Compound, Space group, System, Functional, Mean electron mass [m_e], expt.
ordered CdS₀.₅Se₀.₅, P4̄m2, -, DFT (PBE), 0.08, -
BC8 C, -, (110) plane strained biaxially by +2.4%, rSCAN, 0.40, "unstrained C (diamond, Fd-3m): electron mass 0.386 m_e (single crystal, conductivity, time-resolved cyclotron resonance)"
yttrium aluminum nitride YAl₂N₃, P3̄m1, -, DFT-LDA, 0.34, -
GeSi5C6, P31m, "+1% biaxial strain in the (10-10) plane, other dimensions held", GFN1-xTB (tight binding), 0.52, -
PbCl2, Fm-3m, -, RPBE, 0.55, -
YTaIBr₇, P1, -, PBE+D3(BJ), 1.53, -
cubic SrTiO₃, -, -, DFT-LDA, 0.52, "electron mass 1.5 mₑ (a cyclotron mass, at a low temperature, by quantum oscillations, on electron-doped single crystals)"
ordered Sn₀.₇₅Ge₀.₂₅O₂, P2, -1% [010] uniaxial strain, DFT (PBEsol), 0.18, -